Simulation summary

Compound	Symmetry	Theory	Volume [Å³/atom]	expt.
L10 PtZn	P4/mmm, no. 123	MACE-MPA-0 (machine-learned potential)	14.6	volume = 14.40 Å³/atom (diffraction)
MnCoB2	Pmn21, no. 31	GGA-PBEsol	7.8	-